{"compound": "ordered Si₀.₅Ge₀.₅", "space_group": "P2₁/m", "system": "(001)-plane biaxial strain: +2%, cell clamped out of plane", "lab value": "Si0.5Ge0.5 (diamond-type random alloy, Fd-3m): highest zone-centre phonon 490 cm⁻¹ (film, 300 K, Raman scattering)", "method": "PBEsol", "remark": "without LO-TO splitting", "top zone-centre optical mode [cm-1]": 466}
{"compound": "CoPd", "space_group": "R-3m", "lab value": "Co0.5Pd0.5 (alloy, Fm-3m): ordered moment 1.97 μB (for Co, magnetic diffuse neutron scattering)", "method": "PBEsol", "electronic DOS in a window of about ±0.2 eV centered on the Fermi energy [states/eV per atom]": 1.098, "⟨vF⟩ [10⁵ m/s]": 3.564, "spin polarization near EF [%]": -74.06, "maximum site-projected spin moment [Bohr magnetons]": 1.982}